As measured, CuTi (P4/nmm) has a = 3.12, c = 5.92 Å (B11). As measured, CuTi (amorphous) has a density of 6.25 g/cm³. DFT-PBEsol gives gamma-CuTi (P4/nmm, no. 129) a cell parameter a of 3.082 Å, a c of 5.843 Å, a volumetric mass density of 6.668 g/cm3, a mean distance to the closest neighbouring atom of 2.569 Å and a separation of the closest pair of atoms of 2.529 Å.

DFT (LDA) predicts that a neutral Ti monovacancy (VTi) in Al5CoMoTi (P4/mmm, no. 123) (calculated in a cell of 32 atoms) has an electronic density of states near the Fermi level (within about 0.4 eV) of 0.675 states/eV per atom.

PET-OMat-S (machine-learned potential) predicts that a freestanding sheet of ordered WTe1.5S0.5 has a formation enthalpy of -0.22 eV atom⁻¹.

When bulk Cs2NaInCl6 (Fm-3m) is measured, the optical gap is 4.9 eV (powder, UV-vis absorption). PBEsol+D3 predicts that the (110) surface of Cs2NaInCl6 (Fm-3m) (11.1 Å film) has a computed band gap of 2.80 eV.

DFT-PBEsol predicts that a Mg-for-Sc substitution (MgSc) (site 3 of 3) in AlSc3YN5 (Cm, no. 8) (1 out of 9) has a computed max. energy gap near EF of 0.415 eV and a computed energy gap between occupied and unoccupied states of 0.000 eV.

DFT-PBEsol gives the (110) full-Heusler Mn2VSi surface (5.9 Å slab) (remark: doubtful) a mean distance to the closest neighbouring atom of 2.389 Å, a film thickness measured between the outermost atomic centers of 4.143 Å and a separation of the closest pair of atoms of 2.366 Å.

DFT-PBEsol predicts that Hg2ZnCd2MgO6 (Cm, no. 8) has a mean atomic volume of 15.0 Å3/atom.

DFT-PBEsol predicts that In substituting for Sn (site 2 of 2) in MgZnSn2O6 (R3) (1 in 8) has a computed max. energy gap near EF of 1.854 eV and a computed energy gap between occupied and unoccupied states of 0.000 eV.

When bulk AlAs (zincblende, F-43m) is measured, the smallest direct gap is 3.0 eV. DFT-PBEsol gives the (110) zinc-blende AlAs surface (F-43m, no. 216) (10.1 Å slab) a computed Eg^dir of 1.259 eV.

MACE-MPA-0 (machine-learned potential) gives the (11-20) surface of MgZnO2 (P3m1) (9.9 Å film) a γ_surf of 1.13 J m⁻².

PBE0 gives AlGaScLuO6 (R3, no. 146) a computed band gap of 6.71 eV.

DFT-PBEsol gives Fe6CoPdNi2 (P4mm) an electronic density of states near the Fermi level (within about 0.4 eV) of 0.995 states/eV per atom, a near-EF spin polarization of -42.51 % and a largest local spin magnetic moment μ_spin of 2.760 μ_B.

DFT-r2SCAN predicts that S phase (Al2CuMg) has an electronic density of states near the Fermi level (within about 0.4 eV) of 0.256 states/eV per atom.

DFT-PBE gives the (11-20) GaAlO3 surface (R3c, no. 161) (4.9 Å slab) an IP of 6.79 eV.

Measurements on CdO (Fm-3m) find a smallest direct gap of 2.26 eV (polycrystal, optical, degenerate n-type, annealed at 900 C, Burstein shifted, photocurrent spectroscopy). HSE03 predicts that wurtzite CdO has a computed Eg^dir of 0.898 eV.

rSCAN gives a freestanding sheet of β-MgCl2 (4L) an IP of 8.46 eV.

DFT-PBEsol gives B2Al3P4As (R3m, no. 160) a computed max. energy gap near EF of 0.231 eV and a computed energy gap between occupied and unoccupied states of 0.231 eV.

vdW-DF-cx gives a freestanding sheet of graphite (C) (P6_3/mmc, no. 194) (4L) an energy of cleavage of 0.51 J m⁻².

In the lab, Si3N4 (amorphous) shows an electron affinity of 2.1 eV. DFT (LDA) predicts that the (0001) beta-Si3N4 surface (P6_3/m, no. 176) (4.4 Å slab) has an electron affinity of 4.80 eV.

PET-MAD-S 1.6 (machine-learned potential) gives the (100) tetragonal Al3Zr surface (6.0 Å slab) a γ_surf of 1.75 J m⁻².

DFT-PBEsol gives CdPtHf4 (C2/m, no. 12) (remark: doubtful: it includes the strain energy of another functional's geometry) a formation enthalpy of -0.39 eV atom⁻¹.

Experimentally, Mg2SiO4 (forsterite, Pnma) has a band gap of 8.4 eV (single crystal). HSEsol predicts that ringwoodite (Mg2SiO4) has a computed max. energy gap near EF of 6.840 eV and a computed energy gap between occupied and unoccupied states of 6.840 eV.

DFT-PBEsol predicts that ordered Ga0.6Al0.4P0.6As0.4 (Imm2, no. 44) has a lowest zone-centre optic mode frequency (negative when imaginary) of 61.19 cm^-1.

As measured, PbS (Fm-3m) has a volume of 26.15 Å³/atom (diffraction). DFT-PBEsol gives galena (PbS) (Fm-3m, no. 225) a mean atomic volume of 25.6 Å3/atom.